Computed values

GaAlN2 (space group P4/mmm), -3% uniaxial strain along [001], other dimensions held; HSE06@PBE; computed band gap: 2.43 eV
AgHSSr (space group P4/nmm, tetragonal), same cell size and shape as SrAgSF; HSE06@PBE; computed lowest direct band-gap energy E_dir: 2.319 eV
FeNiO₂ (space group C2/m, monoclinic), uniaxially strained by +0.5% along [010]; LDA (remark: doubtful: the average over energy may be far from the value at the Fermi level itself, and can even change the other way); DOS within ~0.4 eV of EF: 0.808 states/eV per atom
Al₂LuO₆Y (space group I4̄2m, tetragonal), at a pressure of 15 GPa; PBE; lattice parameter a: 5.089 Å; c: 7.321 Å; density: 7.249 g/cm^3; nearest-neighbor distance averaged over all atoms: 1.929 Å; distance from aluminum to the closest atom in its first coordination shell: 1.830 Å; distance from aluminum to the furthest atom in its first coordination sphere: 1.855 Å
Pr2AuO4 (space group I4/mmm); SevenNet-l3i5 (machine-learned potential); atomic volume: 15.4 Å3/atom
HfSiC2 (space group P63mc), on the lattice of TiSiC2; GW (G0W0@PBE); computed lowest direct band-gap energy E_dir: 1.287 eV
Au₄CdNa₂S₄ (space group Ibam, orthorhombic); vdW-DF-cx; atomic volume: 21.8 Å3/atom
MgCdCu2O4 (space group Pm); PET-OMat-S (machine-learned potential); K0: 103 GPa
LiCdH2 (space group P4/mmm), at 5 GPa; r2SCAN; relative change in volume ΔV/V0: -9.010 %
CoFe (space group Pm-3m); PBEsol; E_f: -0.03 eV atom⁻¹
La₂NiO₆Si (space group P4/mmm, tetragonal); r2SCAN (remark: not the ground state); total magnetic moment per atom: 0.17 μ_B/atom
BaSrTiRuO6 (space group P4mm), -2.25% biaxial strain in the (110) plane; PBE (remark: doubtful); total magnetic moment per atom: 0.04 μ_B/atom
In₆NSb₅ (space group P31m, trigonal); HSE06; computed band gap: 0.00 eV
GePdPt₃Si₃ (space group Pm, monoclinic); PBE; density: 11.26 g/cm^3; nearest-neighbor distance averaged over all atoms: 2.452 Å; lattice parameter a: 5.696 Å; lattice constant b: 3.614 Å; c: 6.082 Å; β angle of the conventional unit cell: 90.13 °
Li₂O₂Pb (space group C2/c, monoclinic); revPBE; computed lowest direct band-gap energy E_dir: 2.693 eV
rocksalt PbS (space group Fm3̄m, cubic), at a pressure of 2 GPa; PET-MAD-S 1.6 (machine-learned potential); atomic volume: 25.9 Å3/atom; vs observed: PbS (Fm-3m) at ambient pressure: volume 25.98 Å³/atom (200 K, diffraction)
wurtzite InN, biaxially strained by +3% in the (101̄0) plane, cell otherwise fixed; PBEsol; total energy per atom referenced to zero strain: 24.23 meV per atom; mean in-plane stress (negative in compression): 8.081 GPa
ordered HgS₀.₅Se₀.₅ (space group R3̄m, rhombohedral); PET-OMat-S (machine-learned potential); E_f: 0.00 eV atom⁻¹
ReW₃ (space group Immm, orthorhombic); r2SCAN; E_f: 0.03 eV atom⁻¹
Hf₃SSe₅, 2D sheet, biaxial in-plane strain ε = +1.6%; HSE06@PBE; computed band gap: 1.77 eV
AgGaOS (space group Pmm2, orthorhombic), under biaxial strain of -3.6% in the (010) plane; PW91; DOS within ~0.2 eV of EF: 0.142 states/eV per atom; total energy per atom referenced to zero strain: 21.68 meV per atom; mean in-plane stress (negative in compression): -5.347 GPa
CoF₂, 2D sheet; PBE; electron affinity χ: 5.61 eV
Br₇FTaY (space group P1, triclinic); PBE+D3(BJ); atomic volume: 31.6 Å3/atom
ordered Sc₀.₂₅In₀.₂₅Al₀.₅N (space group P4̄2m, tetragonal); PET-OMAD-S+D3(BJ) (machine-learned potential); lowest zone-center optical phonon frequency (negative if imaginary): 172.8 cm^-1